Calculated properties

L21 FeCo2In | WC | total magnetic moment per atom: 1.28 μB/atom
Fe2CoGe (F-43m), +2% uniaxial strain along [001] | DFT (r2SCAN) | total magnetic moment per atom: 1.46 μB/atom [experiment: unstrained Fe2CoGe (F-43m): saturation moment per atom 1.25 μB (polycrystal, 5 K, SQUID magnetometry at 5 T)]
FeNi5 (P-62m) | DFT (PBEsol) | total magnetic moment per atom: 0.95 μB/atom
TaCrIr6 (P4/mmm) | DFT-LDA | total magnetic moment per atom: 0.13 μB/atom